In the lab, YVO4 (I41/amd) shows a thermal conductivity of 8.9 W/(m K) (in the basal plane, 295 K, quasi-one-dimensional flash method) and a thermal conductivity of 9.5 W/(m K) (single crystal, along c, undoped, approximate literature average). We ran Boltzmann equation in PET-MAD, on a structure that the potential relaxed and DFT didn't on zircon-type yttrium vanadate (temperature: 300) and found that its relative coherence contribution to the lattice thermal conductivity at 300 K (BTE, machine-learned potential) is 4.51 %, its 4ph share of the total scattering rate of heat-carrying phonons at 300 K (phonon BTE with an ML potential) is 9.0 %, its cutoff MFP giving half of the total lattice thermal conductivity at 300 K by the BTE with a machine-learned force field is 22.3 nm, its BTE-calculated a-axis lattice thermal conductivity κL at T = 300 K using a machine learning potential (MLP) is 7.32 W m⁻¹ K⁻¹, its lattice thermal conductivity along the b axis at 300 K from the Boltzmann transport equation with a machine-learning potential is 7.32 W m⁻¹ K⁻¹ and its c-axis κ_lat at 300 K from Boltzmann transport with a machine-learned force field is 12.95 W m⁻¹ K⁻¹.
Experiment gives LiAlO2 (P41212) a thermal conductivity of 13.5 W/(m K) (300 K, experimental value quoted from Ortiz et al.). When α-lithium metaaluminate (No. 166) (temperature: 300, grain: 20) is calculated with Boltzmann equation in PET-MAD, on a structure that the potential relaxed and DFT didn't, the relative coherence contribution to the lattice thermal conductivity at 300 K (BTE, machine-learned potential) is 1.82 %, the 4ph share of the total scattering rate of heat-carrying phonons at 300 K (phonon BTE with an ML potential) is 14.4 %, the cutoff MFP giving half of the total lattice thermal conductivity at 300 K by the BTE with a machine-learned force field is 14.6 nm, the BTE-calculated a-axis lattice thermal conductivity κL at T = 300 K using a machine learning potential (MLP) is 29.97 W m⁻¹ K⁻¹, the lattice thermal conductivity along the b axis at 300 K from the Boltzmann transport equation with a machine-learning potential is 29.97 W m⁻¹ K⁻¹ and the c-axis κ_lat at 300 K from Boltzmann transport with a machine-learned force field is 10.49 W m⁻¹ K⁻¹.